DFT-HSE06 run on monoclinic Cs3PSe2S (space group Cm, #8) finished: volume = 38.5 Å³/atom
DFT-r2SCAN run on monoclinic HgCd2Zn2MgTe6 (space group Cm, #8) finished: volume = 32.7 Å³/atom
r²SCAN+D3(BJ)-ATM run on In2S3 (space group Cmc21) finished: volume = 24.0 Å³/atom; vs experiment: In2S3 (R-3c): volume 21.83 Å³/atom (diffraction)
DFT-r2SCAN run on SnSi8C (space group Cm) finished: volume = 19.1 Å³/atom
MACE-MPA-0 (machine-learned potential) run on tetragonal ZnMg4Sr5 (space group P4/mmm, #123) finished: volume = 35.3 Å³/atom
SevenNet-0 (machine-learned potential) run on tetragonal AlPd2LaMg (space group P4/nmm, #129) finished: volume = 20.7 Å³/atom
DFT-HSE06 run on rhombohedral Rh3InNa4Se8 (space group R-3m, #166) finished: volume = 21.2 Å³/atom
DFT-r2SCAN run on Y3Sc2 (space group C2/c) finished: volume = 29.8 Å³/atom
DFT-r2SCAN run on tetragonal Zn3Zr2Hf (space group P4/mmm, #123) finished: volume = 18.1 Å³/atom
DFT-PBEsol run on rhombohedral ZnCuPt2 (space group R-3m, #166) finished: volume = 13.8 Å³/atom
DFT-PBEsol run on orthorhombic ZnSr (space group Pnma, #62) finished: volume = 30.1 Å³/atom
DFT-r2SCAN run on hexagonal Fe3Sc2Si (space group P6_3/mmc, #194) (remark: doubtful) finished: volume = 14.6 Å³/atom
WC run on orthorhombic GaIn3As4 (space group Amm2, #38) finished: volume = 28.3 Å³/atom
r²SCAN+SOC run on orthorhombic Pt3RhV2 (space group Pmm2, #25) finished: volume = 14.2 Å³/atom
DFT-PBEsol run on cubic Cd4RhY (space group F-43m, #216) finished: volume = 19.8 Å³/atom
rVV10 run on monoclinic VHf3S2Se6 (space group Cm, #8) finished: volume = 23.9 Å³/atom